Computed values

crystal, symmetry, functional, result, experimental value
Tl₃TaS₄, P-43n, r2SCAN+rVV10, magnetic moment per atom 0.00 μ_B/atom, -
EuGaCl₃, Cmcm, r2SCAN+rVV10, formation energy from the elements -1.95 eV atom⁻¹, -
lithium hexahydroxoplatinate(IV) (Li₂Pt(OH)₆), P-3, HSE06, calculated Eg^dir 4.57 eV, -
α-titanium nitride iodide, Pmmn, r2SCAN+D4, average volume per atom 21.1 Å3/atom, volume 20.68 Å³/atom (diffraction)